{"formula": "Cu2V2O7", "sg": "C2/m", "xc": "r2SCAN", "mean atomic volume [Å^3/atom]": 13.2, "expt.": "Cu2V2O7 (Fdd2): volume = 12.67 Å³/atom (diffraction)"}